Simulation summary

When O2Te (P41212) is measured, the refractive index is 2.26 (at 633 nm) and the size of the birefringence is 0.16 (paratellurite, single crystal, at 589 nm). alpha-O$_{2}$Te was studied in r2SCANh (remark: of the electrons alone, at long wavelengths), where its refractive index equals 2.17 and its birefringence equals 0.130. Within rev-vdW-DF2, Fe2VSn (Fm-3m) is found to have a formation energy of -0.06 eV/atom. Within DFT (r2SCAN), rhodochrosite (MnCO3) (R-3c) is found to have a calculated least direct gap of 3.50 eV. SeCl4 (C2/c) was studied in hybrid DFT (HSE06) (remark: it relaxed far from the starting structure), where its lattice constant a equals 18.480 Å, its lattice constant b equals 9.972 Å, its lattice constant c equals 18.800 Å and its cell angle β equals 123.73 degrees. Within HSE06+D3, dioptase (CuSiO$_{3}$·H$_{2}$O) is found to have a bulk modulus of 101 GPa. Experiment gives SnTe (Fm-3m) a volume of 31.11 Å³/atom (diffraction). cubic SnTe was studied in OFR2, where its volume equals 31.1 Å³/atom. Measurements on FNa (Fm-3m) find a band gap of 11.5 eV. Within QSGW, rock-salt FNa (#225) (on the r2SCAN structure) is found to have a calculated band gap of 14.29 eV. half-Heusler CdLiP (#216) was studied in r2SCAN0, where its volume equals 18.6 Å³/atom. CuF (#216) was studied in r2SCANh, where its lattice constant a equals 4.786 Å. Experimentally, Bi12O20Si (I23) has a = 10.104 Å (cubic, 296 K). Bi$_{12}$O$_{20}$Si (#197) was studied in vdW-DF2, where its lattice constant a equals 10.486 Å. Experimentally, Rb2S (Fm-3m) has a formation enthalpy of -361.1 kJ/mol (cubic, 298 K). antifluorite Rb$_{2}$S (#225) was studied in optB88-vdW, where its formation energy equals -1.17 eV/atom. Within MS2, CInZr$_{2}$ MAX phase (#194) is found to have an elastic constant C33 of 234 GPa, an elastic constant C44 of 79.9 GPa and an elastic constant C66 of 100 GPa.